Computed values

formula & symmetry & case & experiment & functional & remark & result \\
\hline
Re2S3Te & Imm2 & - & - & PBE+D3(BJ) & - & DOS within ~0.4 eV of E$_{F}$ 0.499 states/eV per atom \\
InAl3O6 & R3 & +0.8% biaxial strain in the (0001) plane & - & DFT-PBE & doubtful & harmonic average of the effective mass of holes over crystal directions 3.617 m_0 \\
LaPbAlNbO$_{6}$ & F$\bar{4}$3m, #216 & under biaxial strain of -3% in the (001) plane & - & r2SCAN+rVV10 & - & DOS within ~0.2 eV of E$_{F}$ 0.467 states/eV per atom \\
CuGeSSe & Pm, #6 & - & - & LAK & doubtful: it includes the strain energy of another functional's geometry & formation energy from the elements -0.11 eV per atom \\
alpha-cristobalite SiO$_{2}$ & P4$_{1}$2$_{1}$2, #92 & uniaxial [100] strain of +2.4% & - & BKS (force field) & - & elastic strain energy 1.501 meV per atom; applied uniaxial stress (σ > 0 for tension) 1.473 GPa \\
Li$_{2}$PdO$_{2}$ & Immm, #71 & - & - & DFT-PBEsol & - & G$_{Hill}$ 46.66 GPa; Hill-averaged Young's modulus 121.1 GPa; isotropic Poisson ratio (VRH) 0.297; longitudinal wave velocity of the polycrystalline aggregate 5.728 km/s; polycrystalline transverse sound velocity 3.075 km/s \\
HfO2 & - & sheet, +1.2% biaxial strain in its plane & - & DFT-PBE & - & average nearest-neighbor distance 2.116 Å; z$_{max}$ − z$_{min}$ of the atomic positions 1.893 Å; min. O–1NN distance 2.116 Å; longest O bond length in the first coordination shell 2.116 Å \\
BaTiO$_{2}$S & Pm, #6 & - & - & DFT (LDA) & - & formation energy from the elements -2.80 eV per atom \\
Ti$_{2}$NbN$_{3}$ & I4/mmm, #139 & under biaxial strain of +1.5% in the (001) plane & - & DFT-PBEsol & - & DOS within ~0.2 eV of E$_{F}$ 0.439 states/eV per atom; elastic strain energy 9.516 meV per atom; half-trace of the in-plane stress tensor (compression negative) 10.18 GPa \\
InAlN$_{2}$ & Cm, #8 & uniaxial [100] strain of +3% & - & DFT (LDA) & - & longest In bond length in the first coordination shell 2.157 Å; ⟨ε$_{⊥}$⟩ -0.839 % \\
NbCrGe & P$\bar{6}$2m, #189 & - & - & PET-MAD-S 1.6 (machine-learned potential) & - & cell volume per atom 14.6 Å³ per atom \\
Lu4IrAuAg2 & R-3m & -2.4% uniaxial strain along [0001] & - & r2SCAN+rVV10 & - & DOS within ~0.2 eV of E$_{F}$ 0.522 states/eV per atom \\
TaSi$_{4}$C$_{5}$ & R3m, #160 & - & - & GFN1-xTB (tight binding) & - & stiffness matrix element C33 381.8 GPa; stiffness matrix element C44 69.48 GPa \\
ZrTe2 & P-3m1 & - & - & PBE+D3(BJ) & - & resistivity–mean free path product in the basal plane 21.99 10⁻¹⁶ Ω m²; c-axis resistivity scaling figure of merit (ρ$_{0λ}$) 63.07 10⁻¹⁶ Ω m² \\
Mo$_{2}$Co & Fm$\bar{3}$m, #225 & at 4 gigapascals & - & rev-vdW-DF2 & - & cell volume per atom 15.2 Å³ per atom \\
WMo3Te8 & P-6m2 & +3% uniaxial strain along [1-100], other dimensions held & - & rVV10 & - & harmonic average of the effective mass of holes over crystal directions 1.416 m_0; elastic strain energy 8.065 meV per atom; applied uniaxial stress (σ > 0 for tension) 3.138 GPa \\
TiMoN2 & P-3m1 & - & - & MACE-MPA-0 (machine-learned potential) & - & compression modulus 360 GPa \\
Ga$_{3}$AsSb$_{2}$ & Imm2, #44 & - & - & PET-MAD-S 1.6 (machine-learned potential) & - & compression modulus 53 GPa \\
Au$_{4}$Ag$_{5}$Sn$_{3}$ & P3m1, #156 & - & - & MACE-MPA-0 (machine-learned potential) & without LO-TO splitting & highest Γ-point phonon frequency 128 cm^-1 \\
Sr$_{4}$Bi$_{3}$ & I$\bar{4}$3d, #220 & uniaxial [111] strain of -1.2% & unstrained Sr4Bi3 (I-43d): volume = 36.81 Å³/atom (diffraction) & DFT-PBE & - & cell volume per atom 38.4 Å³ per atom \\
cubic perovskite SrMoO$_{3}$ & - & - & - & DFT-PBEsol & - & lowest optical phonon frequency at Γ (imaginary shown as negative) 108.4 cm^-1 \\
Ba$_{2}$SrPBi & P4/mmm, #123 & - & - & DFT-PBE & - & cell volume per atom 39.3 Å³ per atom \\
AgNiCuAl & P4mm, #99 & - & - & MACE-MPA-0 (machine-learned potential) & - & cell volume per atom 13.6 Å³ per atom \\
vacancy-ordered double perovskite K$_{2}$PtBr$_{6}$ & Fm$\bar{3}$m, #225 & - & volume = 30.80 Å³/atom (diffraction) & PET-OMat-S (machine-learned potential) & - & cell volume per atom 32.7 Å³ per atom \\
WMoTe4 & P-6m2 & +1.6% uniaxial strain along [1-100] & - & rVV10 & - & lattice parameter a 3.638 Å; lattice parameter c 14.19 Å; mass density 8.147 g/cm^3; average nearest-neighbor distance 2.767 Å; min. W–1NN distance 2.769 Å; longest W bond length in the first coordination shell 2.781 Å \\
HfZr$_{3}$O$_{8}$ & I$\bar{4}$2m, #121 & - & - & DFT-r2SCAN & - & theoretical minimum direct energy gap 4.735 eV \\
MoN & P6$_{3}$/mmc, #194 & under biaxial strain of +2% in the (0001) plane & - & DFT (LDA) & - & relative change in the (0001) interplanar spacing -1.136 % \\
Co$_{2}$NiSn$_{2}$S$_{2}$ & C2/m, #12 & - & - & MACE-MPA-0 (machine-learned potential) & - & formation energy from the elements -0.36 eV per atom \\
Si$_{2}$CO$_{6}$ & C2, #5 & at 5 gigapascals & - & DFT-PBEsol & - & longest O bond length in the first coordination shell 1.610 Å; relative volume change -5.494 % \\
Si$_{4}$GeC$_{3}$ & P$\bar{4}$3m, #215 & uniaxial [111] strain of +1% & - & DFT-PBE & doubtful & DOS within ~0.2 eV of E$_{F}$ 0.107 states/eV per atom \\
TeSe & P4/mmm, #123 & uniaxial [110] strain of -2.25% & - & PET-OMAD-S (machine-learned potential) & - & lowest optical phonon frequency at Γ (imaginary shown as negative) 91.08 cm^-1 \\
HfTi$_{3}$O$_{8}$ & C2/m, #12 & uniaxial [001] strain of -0.75% & - & WC & doubtful & average electron effective mass 0.91 m_0 \\